First-principles data

We ran PBEsol on LaRu<sub>2</sub>SiAs [I4mm, tetragonal] (at a pressure of 6 GPa) and found that its volume is 17.0 Å³/atom.
We ran PET-MAD-S 1.6 (machine-learned potential) on Be<sub>2</sub>Sn<sub>2</sub>P<sub>3</sub>As [C2, monoclinic] and found that its volume is 20.5 Å³/atom.
We ran r2SCAN on Ti2Zr2N3 [C2/m] and found that its volume is 12.2 Å³/atom.
When Cd6MgTe7 [R3m] is calculated with r2SCAN, the volume is 35.1 Å³/atom.
We ran optPBE-vdW on TaNiAl [Imma, orthorhombic] and found that its volume is 14.2 Å³/atom.
We ran r2SCAN+SOC on Sr<sub>2</sub>Au [Pnnm, orthorhombic] ((010)-plane biaxial strain: +1.2%) and found that its volume is 41.8 Å³/atom.
We ran PBEsol on NbMo<sub>2</sub> [Cmmm, orthorhombic] and found that its volume is 16.0 Å³/atom.
When Cd<sub>2</sub>HgSeTe<sub>2</sub> [Cm, monoclinic] is calculated with PBEsol, the volume is 32.2 Å³/atom.
When In2Ga4NP4As [P1] (+1% biaxial strain in the (100) plane) is calculated with HSE06, the volume is 20.8 Å³/atom.
We ran MACE-MPA-0 (machine-learned potential) on Mg<sub>5</sub>CdPt<sub>4</sub>Au<sub>2</sub> [I4/mmm, tetragonal] (at a pressure of 15 GPa) and found that its volume is 15.2 Å³/atom.
We ran HSE06 on ScLiS2 [P3m1] and found that its volume is 19.5 Å³/atom.
When NiB [I4<sub>1</sub>/amd, tetragonal] is calculated with optB88-vdW, the volume is 8.1 Å³/atom. When NiB (Cmcm) is measured, the volume is 8.02 Å³/atom (diffraction).
When pseudowollastonite-type SrSiO<sub>3</sub> ((001)-plane biaxial strain: +1.2%) is calculated with PBEsol, the volume is 15.0 Å³/atom. Experiment gives unstrained SrSiO3 (C2/c) a volume of 14.87 Å³/atom (293 K, diffraction).
When Cu<sub>2</sub>SnTe<sub>3</sub> [Imm2, orthorhombic] is calculated with LDA, the volume is 27.6 Å³/atom.
We ran MACE-MPA-0 (machine-learned potential) on CrCu3Se4 [P-43m] and found that its volume is 23.2 Å³/atom.
When 2H-GaSb is calculated with r2SCAN, the volume is 28.8 Å³/atom.